Relaxed structures from a DFT study of interstitial Zn in ZrSiO4 (I41/amd)

They can include metastable forms and reference structures, such as a clean host or a free molecule. Learned potentials proposed many of the starting structures, and made any amorphous part.

A periodic cell (O168Si42ZnZr42, charge -1, atomic moments summing to 0.8 μB), relaxed in r2SCAN:
253
Lattice="-13.2452 0 5.988 -6.6226 -13.2452 0 3.3113 3.3113 14.9701" pbc="T T T"
O -4.531 -8.266 0.324
Si -3.311 -4.997 0.741
O -6.613 -10.369 1.086
O -6.569 -12.75 1.173
O -10.01 -12.861 1.772
O -3.318 -6.208 1.819
O -3.32 -3.776 1.815
Si -6.619 -4.978 2.232
Zr -3.402 -1.717 2.219
Si -6.683 -11.427 2.371
O -7.864 -8.048 2.602
O -5.446 -8.394 2.655
O -5.432 -1.681 2.659
O -1.196 -1.645 2.731
O -12.114 -11.653 3.325
O -7.848 -4.964 3.289
O -5.405 -5.005 3.312
Zn -1.47 0.277 3.339
O -7.389 -10.243 3.441
Si -6.711 -8.568 3.728
Zr -3.312 -5.003 3.744
Zr -9.932 -4.927 3.732
Si -6.647 -1.693 3.747
Zr -10.078 -11.387 3.762
O -9.961 -9.344 4.147
O -3.317 -7.074 4.163
O -9.952 -6.956 4.194
O -9.935 -2.852 4.16
O -3.332 -2.909 4.155
O -3.3 -0.473 4.15
O -13.233 -9.501 4.812
O -6.728 -7.165 4.768
O -13.241 -7.054 4.817
O -6.623 -2.918 4.804
O -6.635 -0.467 4.813
O 0.05 -0.515 4.831
O -6.148 -9.397 5.093
Zr -13.264 -11.603 5.239
Zr -6.542 -11.44 5.206
Zr -6.633 -5.082 5.2
Zr -13.238 -4.956 5.249
Si -3.309 -1.692 5.231
Si -9.925 -1.64 5.236
Si -9.934 -8.175 5.258
O -8.692 -11.549 5.601
O -17.755 -11.582 5.661
O -15.33 -11.587 5.664
O -11.161 -11.558 5.693
O -4.531 -5.004 5.664
O -2.092 -4.981 5.664
O -11.155 -4.924 5.678
O -8.709 -4.942 5.657
O -15.336 -8.279 6.311
O -8.709 -8.271 6.317
O -11.153 -8.23 6.328
O -8.705 -1.66 6.306
O -4.522 -1.664 6.303
O -2.076 -1.691 6.288
O -11.142 -1.642 6.306
O -4.441 -8.14 6.411
Si -16.546 -11.591 6.743
Si -9.889 -11.58 6.71
Zr -13.255 -8.278 6.741
Si -9.923 -4.95 6.735
Si -3.312 -4.971 6.738
Zr -6.612 -1.684 6.72
Zr -13.218 -1.591 6.722
Zr -6.572 -8.255 6.76
O -6.618 -6.174 7.147
O -6.618 0.425 7.149
O -13.249 -10.375 7.157
O -6.655 -10.356 7.232
O -13.244 -6.174 7.157
O -13.26 -3.721 7.178
O -6.615 -3.744 7.159
O 0.003 0.426 7.16
O -16.518 -10.372 7.813
O -9.894 -10.373 7.804
O -9.92 -6.176 7.802
O -3.268 -6.162 7.842
O -9.913 -3.74 7.816
O -3.317 -3.738 7.796
O -9.896 0.425 7.801
O -3.262 0.433 7.773
Si -13.231 -11.6 8.222
Zr -9.921 -8.278 8.229
Si -13.245 -4.957 8.232
Si -6.617 -4.958 8.225
Zr -9.897 -1.651 8.229
Zr -3.299 -1.653 8.222
Si -0.002 1.633 8.239
Zr -16.604 -8.305 8.25
Zr -3.294 -8.262 8.253
O -11.987 -1.703 8.64
O -5.383 -1.653 8.649
O -14.473 -8.283 8.66
O -12.026 -8.287 8.653
O -7.849 -8.261 8.687
O -5.391 -8.263 8.692
O -7.821 -1.665 8.652
O -1.213 -1.657 8.66
O -18.551 -11.568 9.285
O -14.438 -11.601 9.308
O -12.002 -11.603 9.283
O -14.465 -4.977 9.308
O -12.02 -4.978 9.301
O -7.834 -4.972 9.303
O -5.397 -4.974 9.298
O -1.211 1.617 9.329
O 1.224 1.636 9.314
Zr -16.541 -11.597 9.742
Si -13.247 -8.294 9.722
Si -6.625 -8.28 9.745
Zr -9.93 -4.972 9.727
Zr -3.303 -4.962 9.731
Si -6.601 -1.659 9.722
Si 0.006 -1.657 9.733
Zr -3.295 1.655 9.717
Si -13.143 -1.75 9.754
O -3.302 -2.869 10.144
O -9.909 -0.453 10.15
O -3.308 -0.433 10.141
O -16.551 -9.503 10.194
O -9.933 -9.504 10.154
O -9.938 -7.061 10.152
O -3.303 -7.053 10.173
O -9.925 -2.886 10.162
O -13.226 -9.512 10.795
O -6.625 -9.506 10.811
O -13.235 -7.077 10.801
O -6.621 -7.061 10.818
O -13.192 -2.95 10.809
O -6.608 -2.878 10.791
O -6.605 -0.442 10.796
O 0.01 -0.442 10.809
Si -9.93 -8.282 11.222
Si -3.319 -8.277 11.243
Zr -13.239 -5.009 11.241
Zr -6.619 -4.973 11.22
Si -9.918 -1.663 11.23
Si -3.304 -1.65 11.216
Zr -6.607 1.651 11.217
Zr 0.004 1.651 11.23
Si -16.543 -8.271 11.252
O -8.711 -4.968 11.65
O -4.53 -4.956 11.641
O -2.089 -4.952 11.645
O -4.522 1.652 11.64
O -17.729 -11.641 11.668
O -15.297 -11.595 11.673
O -11.148 -4.983 11.655
O -2.084 1.65 11.657
O 2.092 1.658 11.657
O -15.293 -8.284 12.291
O -11.147 -8.28 12.298
O -8.712 -8.282 12.294
O -4.544 -8.281 12.305
O -11.134 -1.665 12.308
O -8.698 -1.658 12.298
O -4.524 -1.653 12.287
O -2.084 -1.645 12.288
Zr -13.235 -8.29 12.726
Zr -6.619 -8.278 12.734
Si -9.928 -4.969 12.726
Si -3.311 -4.959 12.716
Zr -13.229 -1.65 12.738
Zr -6.612 -1.656 12.715
Zr 0.008 -1.658 12.722
Si -9.899 1.649 12.738
Si -3.309 1.654 12.717
O -13.229 -10.371 13.147
O -6.633 -6.183 13.142
O -6.63 -3.742 13.134
O -6.612 0.433 13.147
O -6.624 -10.375 13.164
O -13.237 -6.195 13.158
O -13.238 -3.754 13.156
O 0.023 0.431 13.152
O -16.55 -10.366 13.8
O -9.935 -10.373 13.789
O -9.927 -6.187 13.8
O -3.313 -6.177 13.775
O -9.93 -3.747 13.796
O -3.31 -3.731 13.775
O -9.904 0.434 13.815
O -3.324 0.436 13.791
Zr -9.935 -8.277 14.214
Si -13.236 -4.969 14.227
Si -6.633 -4.961 14.208
Zr -9.925 -1.657 14.225
Zr -3.303 -1.657 14.213
Si 0.01 1.647 14.227
Si -6.627 1.655 14.215
Zr -3.309 -8.263 14.265
O -14.457 -8.278 14.645
O -12.023 -8.274 14.65
O -7.86 -8.265 14.642
O -1.21 -1.656 14.631
O -7.839 -1.637 14.632
O -5.399 -1.648 14.64
O -5.424 -8.283 14.652
O -12.017 -1.655 14.652
O -14.455 -4.959 15.299
O -12.017 -4.972 15.299
O -5.409 -4.953 15.264
O -7.848 -4.95 15.283
O -1.235 1.607 15.278
O 1.212 1.648 15.325
O -7.845 1.666 15.288
O -5.41 1.658 15.289
Si -13.244 -8.271 15.72
Si -6.644 -8.289 15.722
Zr -9.926 -4.968 15.729
Zr -3.321 -4.954 15.72
Si -6.624 -1.627 15.706
Zr -3.337 1.648 15.703
Zr -9.938 1.662 15.721
O -9.974 -9.511 16.127
O -9.949 -7.067 16.148
O -9.931 -2.869 16.144
O -3.269 -2.849 16.096
O -9.93 -0.431 16.149
O -3.307 -0.429 16.144
O -16.557 -9.497 16.156
O -13.254 -9.494 16.786
O -13.255 -7.05 16.788
O -6.64 -7.049 16.781
O -13.237 -2.877 16.79
O -6.656 -2.838 16.779
O -6.624 -0.405 16.773
Si -9.993 -8.298 17.206
Zr -13.241 -4.966 17.22
Zr -6.59 -4.905 17.198
Si -9.931 -1.65 17.22
Zr -6.632 1.675 17.211
O -11.153 -4.968 17.648
O -8.718 -4.949 17.63
O -4.546 1.648 17.635
O -8.716 1.663 17.643
O -15.341 -8.281 18.295
O -11.207 -8.282 18.278
O -11.15 -1.654 18.292
O -8.715 -1.634 18.294
Zr -13.269 -8.266 18.722
Si -9.925 -4.963 18.714
Si -9.935 1.66 18.716
O -13.251 -6.177 19.137
O -13.242 -3.743 19.138
O -6.618 2.888 19.136
O -9.934 0.447 19.793
O -9.938 2.878 19.79
Si -13.244 -4.961 20.215
O -12.02 -1.668 20.637

A periodic cell (O168Si42ZnZr42, charge +1, atomic moments summing to 0.8 μB), relaxed in r2SCAN:
253
Lattice="-13.2452 0 5.988 -6.6226 -13.2452 0 3.3113 3.3113 14.9701" pbc="T T T"
O -4.533 -8.258 0.321
Si -3.318 -4.947 0.742
O -6.689 -10.326 1.133
O -6.625 -12.799 1.26
O -9.932 -12.803 1.822
O -3.316 -6.162 1.818
O -3.324 -3.73 1.815
Si -6.735 -11.467 2.242
Zr -3.368 -1.648 2.243
Si -6.629 -4.95 2.252
O -7.84 -8.276 2.67
O -5.402 -8.276 2.665
O -1.295 -1.687 2.658
O -5.43 -1.646 2.674
O -12.034 -11.589 3.313
O -7.848 -4.957 3.323
O -5.409 -4.96 3.322
O -7.877 -11.519 3.35
Zr -9.97 -11.583 3.749
Si -6.619 -8.276 3.742
Zr -9.94 -4.972 3.742
Zr -3.322 -4.946 3.747
Si -6.645 -1.656 3.753
O -9.941 -9.504 4.161
O -9.936 -7.068 4.164
O -3.319 -7.035 4.171
O -9.972 -2.875 4.176
O -3.325 -2.866 4.172
O -3.323 -0.427 4.168
O 0.001 -0.443 4.746
O -13.237 -9.507 4.809
O -6.599 -9.511 4.803
O -13.248 -7.074 4.808
O -6.623 -7.063 4.82
O -6.618 -2.878 4.819
O -6.634 -0.434 4.821
Zr -13.23 -11.59 5.233
Si -9.935 -8.289 5.237
Zr -13.254 -5.011 5.219
Zr -6.63 -4.966 5.244
Si -3.314 -1.645 5.242
Zr -6.634 -11.588 5.267
Si -9.957 -1.656 5.253
O -15.314 -11.497 5.618
O -17.773 -11.573 5.724
O -11.147 -11.59 5.667
O -8.709 -11.603 5.674
O -11.169 -5.016 5.651
O -8.727 -4.996 5.661
O -4.539 -4.961 5.669
O -2.099 -4.974 5.667
O -15.336 -8.263 6.305
O -11.154 -8.301 6.309
O -8.709 -8.305 6.302
O -4.533 -8.262 6.318
O -8.704 -1.707 6.292
O -4.526 -1.652 6.316
O -11.187 -1.641 6.324
O -2.085 -1.634 6.306
Si -9.928 -11.603 6.742
Si -16.488 -11.48 6.719
Zr -13.241 -8.292 6.736
Zr -6.625 -8.272 6.739
Si -9.952 -5.046 6.725
Si -3.317 -4.966 6.739
Zr -13.329 -1.776 6.698
Zr -6.597 -1.656 6.742
O -13.285 -3.801 7.133
O 0.017 0.434 7.142
O -13.238 -10.372 7.165
O -6.615 -10.38 7.154
O -13.247 -6.216 7.162
O -6.629 -6.187 7.162
O -6.629 -3.747 7.165
O -6.609 0.442 7.157
O -9.924 -10.385 7.812
O -16.523 -10.297 7.822
O -9.939 -6.259 7.799
O -3.318 -6.183 7.815
O -9.986 -3.86 7.817
O -3.301 -3.746 7.809
O -3.3 0.426 7.812
O -9.739 0.542 7.791
Si -13.207 -11.591 8.233
Zr -9.934 -8.309 8.238
Zr -3.311 -8.27 8.239
Zr -16.553 -8.223 8.234
Si -13.257 -5.003 8.237
Si -6.627 -4.968 8.236
Zr -9.777 -1.818 8.23
Zr -3.285 -1.659 8.235
Si 0.01 1.647 8.231
Zn -11.582 -0.019 8.28
O -14.466 -8.28 8.665
O -12.026 -8.3 8.662
O -7.839 -8.289 8.656
O -5.401 -8.279 8.658
O -12.136 -1.876 8.68
O -5.336 -1.656 8.672
O -1.198 -1.654 8.653
O -7.736 -1.607 8.654
O -18.655 -11.566 9.227
O -14.41 -11.562 9.335
O -11.995 -11.598 9.306
O -14.479 -4.976 9.303
O -12.044 -4.984 9.314
O -7.848 -4.972 9.306
O -5.406 -4.965 9.306
O -1.21 1.645 9.299
O 1.227 1.651 9.301
Si -13.244 -8.29 9.733
Si -6.621 -8.28 9.73
Zr -9.941 -5.001 9.732
Zr -3.313 -4.96 9.73
Si 0.018 -1.656 9.73
Si -6.549 -1.644 9.745
Zr -3.294 1.645 9.733
Zr -16.43 -11.5 9.772
Si -13.359 -1.737 9.752
O -9.956 -0.405 10.147
O -16.547 -9.464 10.173
O -9.927 -9.512 10.163
O -9.937 -7.074 10.158
O -3.304 -7.056 10.161
O -9.879 -2.891 10.174
O -3.29 -2.876 10.16
O -3.285 -0.436 10.162
O -13.24 -9.504 10.813
O -6.617 -9.499 10.802
O -13.249 -7.071 10.807
O -6.62 -7.061 10.803
O -6.6 -2.868 10.808
O -6.574 -0.427 10.819
O 0.014 -0.436 10.8
O -13.346 -2.906 10.855
Si -9.934 -8.29 11.232
Si -3.306 -8.277 11.226
Si -16.556 -8.241 11.242
Zr -13.254 -4.997 11.241
Zr -6.626 -4.965 11.224
Si -3.3 -1.657 11.232
Si -9.931 -1.64 11.213
Zr 0.001 1.656 11.223
Zr -6.577 1.657 11.251
O -17.762 -11.57 11.622
O -11.157 -4.968 11.649
O -4.532 -4.959 11.647
O -2.091 -4.956 11.647
O -15.323 -11.565 11.663
O -8.713 -4.986 11.652
O -4.514 1.657 11.657
O -2.082 1.657 11.656
O 2.086 1.667 11.654
O -15.336 -8.259 12.309
O -11.153 -8.284 12.305
O -8.713 -8.281 12.302
O -4.523 -8.278 12.304
O -11.162 -1.666 12.276
O -4.521 -1.653 12.303
O -2.084 -1.653 12.306
O -8.713 -1.621 12.292
Si -16.563 -11.58 12.725
Zr -13.242 -8.283 12.731
Zr -6.628 -8.275 12.718
Si -9.935 -4.967 12.72
Si -3.311 -4.953 12.715
Zr -13.24 -1.676 12.736
Zr -6.617 -1.655 12.727
Zr -0.002 -1.656 12.72
Si -3.298 1.661 12.731
O -6.634 -10.364 13.144
O -6.63 -3.746 13.144
O -0.015 0.439 13.143
O -13.238 -10.371 13.159
O -13.246 -6.193 13.153
O -6.611 -6.188 13.151
O -13.237 -3.755 13.165
O -6.621 0.439 13.158
O -16.564 -10.363 13.797
O -9.934 -10.364 13.799
O -9.938 -6.184 13.796
O -3.304 -6.177 13.782
O -9.931 -3.743 13.787
O -3.313 -3.737 13.794
O -9.945 0.44 13.785
O -3.312 0.442 13.801
Zr -9.933 -8.273 14.22
Zr -3.31 -8.256 14.19
Si -13.243 -4.977 14.231
Si -6.623 -4.963 14.218
Zr -9.925 -1.656 14.21
Zr -3.312 -1.641 14.22
Si -6.628 1.655 14.232
Si -0.034 1.66 14.208
O -14.465 -8.285 14.65
O -7.834 -8.275 14.638
O -12.012 -1.654 14.64
O -7.842 -1.653 14.644
O -5.404 -1.651 14.647
O -1.226 -1.643 14.644
O -12.024 -8.28 14.651
O -5.386 -8.296 14.655
O -14.464 -4.977 15.299
O -12.023 -4.978 15.299
O -7.841 -4.966 15.291
O -5.402 -4.951 15.29
O -7.851 1.657 15.299
O -5.413 1.658 15.305
O -1.243 1.667 15.29
O 1.188 1.654 15.279
Si -13.245 -8.283 15.721
Si -6.621 -8.275 15.713
Zr -9.932 -4.964 15.713
Zr -3.315 -4.916 15.705
Si -6.624 -1.652 15.72
Zr -9.935 1.657 15.719
Zr -3.333 1.662 15.721
O -16.552 -9.497 16.146
O -9.932 -9.497 16.138
O -9.928 -7.057 16.136
O -9.933 -2.873 16.133
O -3.315 -2.856 16.145
O -9.934 -0.431 16.139
O -3.318 -0.422 16.148
O -13.251 -9.5 16.799
O -13.25 -7.064 16.796
O -6.619 -7.056 16.784
O -13.237 -2.877 16.786
O -6.623 -2.871 16.792
O -6.63 -0.433 16.793
Si -9.939 -8.276 17.204
Zr -13.246 -4.966 17.215
Zr -6.624 -4.962 17.212
Si -9.935 -1.655 17.206
Zr -6.633 1.654 17.23
O -11.155 -4.977 17.638
O -8.714 -4.971 17.633
O -8.722 1.669 17.653
O -4.552 1.656 17.654
O -15.338 -8.283 18.303
O -11.155 -8.284 18.273
O -11.154 -1.664 18.281
O -8.72 -1.658 18.282
Zr -13.233 -8.272 18.701
Si -9.933 -4.98 18.704
Si -9.944 1.666 18.716
O -13.264 -6.181 19.137
O -13.245 -3.741 19.129
O -6.627 2.888 19.163
O -9.96 0.426 19.777
O -9.953 2.868 19.816
Si -13.247 -4.954 20.205
O -12.032 -1.653 20.626

A periodic cell (O168Si42ZnZr42, charge +2), relaxed in r2SCAN:
253
Lattice="-13.2452 0 5.988 -6.6226 -13.2452 0 3.3113 3.3113 14.9701" pbc="T T T"
O -4.53 -8.275 0.325
Si -3.31 -5.033 0.731
O -6.548 -10.335 1.123
O -6.685 -12.823 1.316
O -3.303 -6.222 1.828
O -3.332 -3.807 1.805
O -9.835 -12.825 1.865
Si -6.526 -11.479 2.232
Si -6.618 -4.951 2.247
Zr -3.45 -1.812 2.183
O -7.846 -8.284 2.674
O -5.405 -8.274 2.674
O -1.179 -1.838 2.702
O -5.432 -1.641 2.666
Zn -1.559 -0.019 3.155
O -12.067 -11.596 3.321
O -7.815 -11.405 3.29
O -5.395 -4.963 3.316
O -7.837 -4.948 3.318
Si -6.623 -8.259 3.744
Zr -9.929 -4.939 3.743
Si -6.656 -1.648 3.747
Zr -10.091 -11.412 3.794
Zr -3.311 -5.015 3.759
O -3.352 -2.875 4.141
O -9.957 -9.429 4.183
O -3.309 -7.075 4.176
O -9.928 -7.018 4.165
O -9.93 -2.863 4.167
O -3.246 -0.419 4.166
O -0.064 -0.439 4.66
O -13.235 -9.507 4.813
O -6.616 -9.475 4.833
O -13.244 -7.067 4.82
O -6.624 -7.044 4.818
O -6.621 -2.867 4.813
O -6.628 -0.424 4.81
Zr -13.236 -4.989 5.234
Zr -6.623 -4.959 5.239
Si -3.3 -1.677 5.237
Si -9.92 -1.644 5.236
Zr -13.3 -11.586 5.262
Zr -6.571 -11.518 5.284
Si -9.935 -8.206 5.262
O -8.725 -11.57 5.622
O -17.804 -11.623 5.682
O -15.361 -11.595 5.669
O -11.167 -11.551 5.673
O -11.15 -4.959 5.669
O -8.71 -4.955 5.665
O -4.525 -4.971 5.663
O -2.089 -4.965 5.664
O -15.336 -8.296 6.313
O -8.708 -8.252 6.316
O -4.532 -8.285 6.318
O -11.155 -8.247 6.323
O -2.064 -1.689 6.283
O -11.142 -1.647 6.304
O -8.702 -1.648 6.31
O -4.52 -1.632 6.294
Si -16.575 -11.604 6.743
Si -9.92 -11.582 6.734
Zr -13.249 -8.282 6.742
Si -9.928 -4.964 6.74
Si -3.308 -4.968 6.741
Zr -13.204 -1.706 6.701
Zr -6.612 -1.656 6.735
Zr -6.618 -8.25 6.754
O -0.002 0.436 7.122
O -13.256 -10.375 7.162
O -6.615 -10.376 7.164
O -13.248 -6.198 7.164
O -6.62 -6.176 7.162
O -13.239 -3.765 7.153
O -6.613 -3.74 7.161
O -6.621 0.436 7.157
O -16.564 -10.384 7.812
O -9.914 -10.365 7.805
O -9.928 -6.183 7.814
O -3.308 -6.186 7.812
O -9.921 -3.745 7.812
O -3.309 -3.741 7.804
O -9.943 0.426 7.818
O -3.293 0.432 7.785
Si -13.234 -11.594 8.235
Zr -16.554 -8.302 8.238
Zr -9.933 -8.271 8.245
Zr -3.31 -8.277 8.237
Si -13.243 -4.983 8.237
Si -6.619 -4.958 8.237
Zr -9.883 -1.668 8.232
Zr -3.305 -1.657 8.237
Si 0.003 1.637 8.231
O -11.977 -1.74 8.63
O -14.465 -8.293 8.661
O -12.025 -8.294 8.661
O -7.839 -8.28 8.66
O -5.404 -8.277 8.662
O -7.819 -1.657 8.658
O -5.388 -1.653 8.651
O -1.209 -1.654 8.655
O -14.451 -11.6 9.308
O -12.01 -11.595 9.297
O -18.618 -11.525 9.337
O -14.464 -4.96 9.31
O -12.025 -4.977 9.31
O -7.839 -4.964 9.308
O -5.4 -4.965 9.307
O -1.216 1.637 9.298
O 1.222 1.635 9.301
Zr -16.514 -11.597 9.742
Zr -9.927 -11.587 9.729
Si -13.244 -8.3 9.731
Si -6.622 -8.282 9.737
Zr -9.926 -4.972 9.736
Zr -3.311 -4.964 9.732
Si -13.123 -1.801 9.742
Si -6.6 -1.66 9.734
Si 0.006 -1.659 9.739
O -3.303 -2.868 10.149
O -3.302 -0.433 10.146
O -16.552 -9.511 10.163
O -9.924 -9.5 10.16
O -9.929 -7.063 10.16
O -3.319 -7.056 10.158
O -9.925 -2.879 10.163
O -9.931 -0.442 10.153
O -13.241 -9.515 10.806
O -6.624 -9.504 10.809
O -13.246 -7.08 10.804
O -6.624 -7.066 10.813
O -6.611 -2.879 10.803
O -6.609 -0.439 10.802
O 0.006 -0.439 10.806
O -13.151 -2.924 10.865
Si -16.554 -8.294 11.238
Si -9.931 -8.281 11.234
Si -3.326 -8.277 11.224
Zr -13.233 -5.023 11.249
Zr -6.622 -4.97 11.228
Si -9.926 -1.657 11.233
Si -3.306 -1.65 11.224
Zr -6.608 1.646 11.232
Zr 0.001 1.651 11.228
O -4.533 -4.958 11.647
O -4.523 1.657 11.647
O -17.762 -11.6 11.668
O -15.326 -11.599 11.655
O -11.149 -4.986 11.659
O -8.709 -4.968 11.656
O -2.092 -4.956 11.65
O -2.083 1.659 11.655
O 2.086 1.667 11.661
O -15.335 -8.288 12.307
O -11.151 -8.282 12.306
O -8.713 -8.281 12.314
O -4.539 -8.282 12.308
O -8.714 -1.658 12.307
O -4.525 -1.651 12.296
O -11.165 -1.628 12.288
O -2.087 -1.647 12.298
Zr -13.245 -8.297 12.73
Zr -6.631 -8.28 12.732
Si -9.927 -4.97 12.729
Si -3.314 -4.955 12.716
Zr -6.617 -1.661 12.722
Zr 0.004 -1.669 12.72
Si -9.913 1.65 12.738
Si -3.307 1.66 12.72
Zr -13.234 -1.691 12.764
O -13.249 -10.378 13.15
O -6.616 -3.75 13.149
O -6.625 0.43 13.148
O -6.608 -10.371 13.166
O -13.244 -6.202 13.155
O -6.627 -6.197 13.161
O -13.246 -3.763 13.173
O 0.01 0.427 13.153
O -16.551 -10.372 13.803
O -9.936 -10.37 13.8
O -9.919 -6.187 13.807
O -3.319 -6.178 13.782
O -9.941 -3.745 13.797
O -3.314 -3.74 13.796
O -9.923 0.431 13.806
O -3.317 0.441 13.794
Zr -9.938 -8.274 14.226
Zr -3.32 -8.253 14.194
Si -13.245 -4.987 14.237
Si -6.622 -4.968 14.221
Zr -9.921 -1.656 14.228
Zr -3.311 -1.647 14.212
Si -6.639 1.648 14.218
Si 0.011 1.646 14.22
O -14.467 -8.283 14.646
O -12.025 -1.657 14.646
O -7.837 -1.652 14.645
O -1.219 -1.689 14.639
O -5.396 -1.644 14.644
O -12.026 -8.285 14.651
O -7.836 -8.326 14.682
O -5.387 -8.254 14.679
O -14.466 -4.981 15.303
O -12.024 -4.983 15.304
O -7.839 -4.953 15.298
O -5.404 -4.971 15.3
O -1.23 1.63 15.287
O 1.206 1.631 15.331
O -7.852 1.654 15.297
O -5.419 1.655 15.291
Si -13.251 -8.28 15.719
Si -6.611 -8.28 15.741
Zr -9.937 -4.961 15.722
Zr -3.304 -4.925 15.705
Si -6.617 -1.638 15.713
Zr -9.936 1.656 15.722
Zr -3.362 1.658 15.697
O -16.569 -9.498 16.145
O -9.943 -7.058 16.147
O -9.931 -2.872 16.144
O -3.313 -2.859 16.144
O -9.932 -0.433 16.149
O -3.297 -0.42 16.144
O -9.952 -9.504 16.151
O -13.256 -9.497 16.793
O -13.255 -7.064 16.795
O -6.678 -7.057 16.815
O -13.242 -2.881 16.792
O -6.613 -2.857 16.786
O -6.625 -0.422 16.789
Si -9.98 -8.277 17.209
Zr -13.246 -4.975 17.22
Zr -6.626 -4.915 17.199
Si -9.93 -1.654 17.219
Zr -6.639 1.664 17.217
O -11.152 -4.974 17.644
O -8.709 -4.963 17.644
O -4.548 1.66 17.636
O -8.72 1.674 17.653
O -15.355 -8.281 18.292
O -11.18 -8.275 18.295
O -11.148 -1.658 18.293
O -8.71 -1.653 18.292
Zr -13.267 -8.278 18.708
Si -9.933 -4.972 18.713
Si -9.941 1.669 18.719
O -13.259 -6.198 19.144
O -13.238 -3.757 19.136
O -6.62 2.885 19.137
O -9.934 0.442 19.789
O -9.946 2.875 19.822
Si -13.244 -4.974 20.211
O -12.019 -1.682 20.634
